DFT results

compound & space group & system & experimental value & functional & remark & result \\
\hline
Pb3C2Ge & P63mc & - & - & DFT (r2SCAN) & - & density 8.710 g/cm³; mean distance to the nearest neighbour 2.378 Å; lattice constant a 3.963 Å; lattice constant c 20.14 Å; mean distance from the Pb site to its first shell of neighbours 2.368 Å \\
trigonal Cd$_3$Mg$_3$SeTe$_5$ & P3m1 & biaxial ε$_∥$ = +1.2%, (10$\bar{1}$0) plane & - & PBE0@PBE & - & calculated band gap 2.01 eV \\
La8Ni2Cr2O17 & C2 & - & - & PBE+U & - & volume 13.6 Å³/atom \\
zinc-blende HgSe & F-43m & +2.4% biaxial strain in the (111) plane & - & PET-MAD-S 1.6 (machine-learned potential) & - & lowest optical phonon at the zone centre (negative if imaginary) 99.21 cm⁻¹ \\
orthorhombic InNaK$_2$As$_2$ & Ibam & - & - & HSE06@PBE & - & calculated band gap 1.17 eV \\
Hg2Zn2P2BrCl & #156 & - & - & DFT-PBEsol & - & lattice constant a 4.012 Å; lattice constant c 14.01 Å; density 6.029 g/cm³; mean distance to the nearest neighbour 2.445 Å \\
orthorhombic PbO & - & optimized from the Pbcm phase & formation enthalpy = -217.8 kJ/mol (298.15 K, yellow form) & r²SCAN+rVV10 & doubtful: it includes the strain energy of another functional's geometry & formation energy -1.35 eV/atom \\
rhombohedral BiCsF$_6$ & R$\bar{3}$ & - & - & GW (G₀W₀@PBE) & - & calculated band gap 6.48 eV \\
hexagonal AuCaAs & P6$_3$/mmc & biaxial ε$_∥$ = +2%, (10$\bar{1}$0) plane & - & PET-OMat-S (machine-learned potential) & - & lowest optical phonon at the zone centre (negative if imaginary) -28.20 cm⁻¹ \\
ZrSnS3Se & P3m1 & -0.75% uniaxial strain along [1-100] & - & PBE+D3(BJ) & - & mean transverse strain 0.174 % \\
orthorhombic B$_2$NP & Amm2 & P = 1 GPa & - & GFN1-xTB (tight binding) & - & volume 11.7 Å³/atom \\
rhombohedral ordered InP$_{0.25}$As$_{0.75}$ & R3m & - & - & DFT (LDA) & - & volume 27.2 Å³/atom \\
rhombohedral AgLiCl$_2$ & R$\bar{3}$m & - & - & DFT (r2SCAN) & - & volume 19.2 Å³/atom \\
tetragonal TiLuSi & P4/nmm & - & - & DFT-PBE & without LO-TO splitting & highest zone-center phonon 302 cm-1 \\
rhombohedral ordered In$_{0.5}$AlGa$_{0.5}$O$_3$ & R3 & biaxial ε$_∥$ = +1%, (0001) plane & - & DFT-PBE & - & lattice constant a 5.120 Å; lattice constant c 13.41 Å; density 5.474 g/cm³; mean distance to the nearest neighbour 1.937 Å; shortest distance from O to its first shell of neighbours 1.899 Å; longest distance from O to its first shell of neighbours 2.106 Å \\
orthorhombic InS & - & - & a = 4.451, b = 10.65, c = 3.946 Å (orthorhombic, single crystal, 275 K, single-crystal X-ray diffraction, on the paper's own axes), density = 5.2 g/cm³ (orthorhombic, 298 K) & DFT-PBEsol & - & lattice constant a 4.376 Å; lattice constant b 10.68 Å; lattice constant c 3.950 Å; density 5.283 g/cm³; mean distance to the nearest neighbour 2.517 Å \\
trigonal Nb$_2$TaC$_3$ & P$\bar{3}$m1 & under biaxial strain of +1.6% in the (0001) plane, other dimensions fixed & - & DFT-PBE & - & calculated band gap 0.00 eV \\
orthorhombic In$_2$GaSb$_2$Bi & Imm2 & -4.5% strain along [001], no Poisson relaxation & - & DFT (LDA) & - & uniaxial stress, positive in tension -3.068 GPa \\
monoclinic ordered Ga$_{0.75}$In$_{0.25}$As$_{0.75}$Sb$_{0.25}$ & Cm & - & - & DFT-PBEsol & - & formation energy -0.22 eV/atom \\
monoclinic Ge$_2$Sb$_2$Se$_2$Te$_3$ & Cm & - & - & PET-OMat-S (machine-learned potential) & - & formation energy -0.12 eV/atom \\
WMoTe4 & P21/m & - & - & DFT (r2SCAN) & - & density of states within about 0.4 eV of the Fermi level 0.287 states/eV per atom \\
orthorhombic NbTaO$_5$ & Pmc2$_1$ & -4.5% [100] uniaxial strain & - & HSE06@PBE & - & calculated band gap 3.81 eV \\
trigonal AuAg$_2$I$_3$ & P$\bar{3}$m1 & - & - & DFT-PBE & - & calculated band gap 0.00 eV \\
KInP2S7 & C2 & - & - & DFT-PBEsol & - & longest distance from K to its first shell of neighbours 3.524 Å \\
stannite-type SnCdCu$_2$Se$_4$ & - & - & - & PET-OMat-S+D3(BJ) (machine-learned potential) & without LO-TO splitting & highest zone-center phonon 229 cm-1 \\
Sc5InN6 & Cmmm & - & - & SevenNet-l3i5 (machine-learned potential) & - & lowest optical phonon at the zone centre (negative if imaginary) 146.0 cm⁻¹ \\
TaNbP2 & P3m1 & - & - & r²SCAN+SOC & doubtful: it includes the strain energy of another functional's geometry & formation energy -0.22 eV/atom \\
defect chalcopyrite Al$_2$CdTe$_4$ & - & - & - & DFT-PBE & - & static dielectric constant 10.7 \\
Pb3ZrNb2O9 & Cmmm & +0.8% biaxial strain in the (001) plane & - & DFT (r2SCAN) & - & longest distance from Zr to its first shell of neighbours 2.115 Å; strain normal to the (001) plane -0.505 % \\
orthorhombic WTa$_3$Se$_8$ & Imm2 & - & - & PBE+D3(BJ) & - & formation energy -0.73 eV/atom \\
TaSTe & P-6m2 & - & - & PBE+D3(BJ) & - & volume 21.5 Å³/atom \\
Ti3Si5C8 & P-4 & - & - & DFT (r2SCAN) & - & density 3.468 g/cm³; mean distance to the nearest neighbour 1.919 Å; lattice constant a 4.512 Å; lattice constant c 8.938 Å; mean distance from the Ti site to its 4 nearest neighbours 2.031 Å \\